[r2SCAN+rVV10] Cs4Hg3ZnGa4Te12 in C2/c: volume = 37 Å³ per atom
[r2SCAN+U] AgPdCrO4 in P4_122, no. 91: volume = 12 Å³ per atom
[HSE06] pyrochlore Pt2In2O7: volume = 11 Å³ per atom
[r2SCAN+rVV10] Ba6Ag2Zn in Fmmm, no. 69: volume = 42 Å³ per atom
[r2SCAN+rVV10] K2AgAu2 in Immm, no. 71: volume = 27 Å³ per atom
[r2SCANh] AgCuO2 in I4_1/a, no. 88: volume = 12 Å³ per atom [measured: AgCuO2 (R-3m): volume 12.39 Å³/atom (diffraction)]
[r2SCAN] Li2CuVSe2S2 in P2, no. 3: volume = 25 Å³ per atom
[r2SCAN+U] 2H-SrNiO3: volume = 12 Å³ per atom
[r2SCAN+rVV10] Na2TlBi in Fm-3m, no. 225: volume = 27 Å³ per atom
[r2SCAN] MgMnNi4SnGe in F-43m: volume = 13 Å³ per atom
[HSE06] Cs4B6Bi3Sb8 in F23: volume = 37 Å³ per atom
[HSE06] Cs8TlPb6BiO12 in P1, no. 1: volume = 28 Å³ per atom
[r2SCAN] SrCaVMoO6 in P4_2, no. 77: volume = 12 Å³ per atom
[r2SCAN] Sr3AlO4Cl in P4/ncc, no spin: volume = 17 Å³ per atom
[r2SCAN] Mn4Al3Si5 in C2: volume = 12 Å³ per atom
[r2SCAN] CuZnS2 in R3m, no. 160: volume = 18 Å³ per atom